DFT results

hexagonal Zn$_{2}$PCl (P$\bar{6}$m2) / r2SCAN+D3(BJ) / average volume per atom 19.8 Å3/atom
Sc2O3 (Pbcn) / PBEsol / modulus of rigidity (Hill average) 89.10 GPa / isotropic Young's modulus in the Voigt–Reuss–Hill (VRH) scheme 231.3 GPa [measured: Sc2O3 (Ia-3): shear modulus 90.5 GPa (on a polycrystal), Young's modulus 221 GPa]
cubic SrTiO3 (Pm-3m), +3% uniaxial strain along [111] / rSCAN / reciprocal of the direction-averaged inverse hole effective mass 1.219 m0
CdZn3S4 (P3m1) / LDA / computed minimum direct energy gap 1.227 eV [measured: Cd0.25Zn0.75S (alloy, P63mc): band gap 3.2 eV (film, optical absorption)]
tetragonal TiW (P4/mmm) / PBE / unit cell dimension a 2.679 angstrom / length of lattice vector c 4.606 angstrom / density 11.64 g/cc / ⟨d$_{NN}$⟩ 2.679 angstrom / minimum distance from W to any other atom 2.679 angstrom
monoclinic Fe$_{2}$GaSb (P2$_{1}$), biaxial ε$_{∥}$ = -1.6%, (001) plane / PBE / average volume per atom 14.4 Å3/atom
WMoO6 (P21/m), +3% biaxial strain in the (001) plane, other dimensions held / PBE (remark: doubtful: the gap is so narrow that the bands may be crossed or inverted) / computed bandgap 0.13 eV
β-GaSe (P63/mmc), +1.6% biaxial strain in the (0001) plane / HSE06@PBE / computed minimum direct energy gap 1.194 eV [measured: unstrained GaSe (P63/mmc): smallest direct gap 1.97 eV (powder, diffuse reflectance)]